bond-order (force field) predicts that zincblende CdTe (under biaxial strain of +2.4% in the (001) plane, other dimensions fixed) (remark: without LO-TO splitting) has a top zone-centre optical mode of 174 cm⁻¹. In the lab, unstrained CdTe (F-43m) shows a highest zone-centre phonon of 141 cm⁻¹ (Raman scattering).

GFN1-xTB (tight binding) predicts that ordered GaP0.4As0.4Sb0.2 (space group R3m) (remark: without LO-TO splitting) has a top zone-centre optical mode of 321 cm⁻¹.

PBEsol predicts that CdHg2Se3 (space group Imm2) (remark: without LO-TO splitting) has a top zone-centre optical mode of 185 cm⁻¹.

MACE-MPA-0 (machine-learned potential) predicts that LaBiAl2O6 (space group I-42m) (remark: without LO-TO splitting) has a top zone-centre optical mode of 711 cm⁻¹.